Calculated properties

We ran MACE-MPA-0+D3(BJ) (machine-learned potential) on CaH2CdO2Cl2 (space group P3m1, No. 156) and found that its elastic constant C44 is 8.09 GPa, its Poisson's ratio (Hill average) is 0.342, its longitudinal speed of sound in a polycrystal is 4.069 km/s, its transverse speed of sound in a polycrystal is 1.993 km/s and its elastic Debye temperature is 267.1 K.
We ran DFT-HSE06 on NaO (disodium peroxide) (space group P-6m2, No. 187) and found that its volume is 13 Å³ per atom. Measurements on NaO (P-62m) find a volume of 12.40 Å³/atom (diffraction).
We ran DFT-HSE06 on TaNb3SbN3 (space group Cm, No. 8) and found that its density of states within about 0.2 eV of the Fermi level is 0.195 states/eV per atom.
When Ge3SeTe2 (space group P3m1) (+2.4% biaxial strain in the (0001) plane) is calculated with DFT-PBEsol (remark: without LO-TO splitting), the highest zone-center phonon is 173 cm⁻¹.
When ordered Hg0.4Zn0.6Se0.8Te0.2 (space group R3m, No. 160) (at 8 GPa) is calculated with MACE-MPA-0 (machine-learned potential) (remark: without LO-TO splitting), the highest zone-center phonon is 249 cm⁻¹.
We ran DFT-r2SCAN on VIr2Zn (space group P4/mmm, No. 123) (+2% biaxial strain in the (001) plane) (remark: without LO-TO splitting) and found that its highest zone-center phonon is 293 cm⁻¹.
When Ge6SSeTe4 (space group P3m1, No. 156) is calculated with r2SCAN+rVV10, the hole mass (harmonic mean over directions) is 0.447 m_e.
When HgHBr (space group P1, No. 1) is calculated with HSE06+D3(BJ), the calculated band gap is 2.8 eV.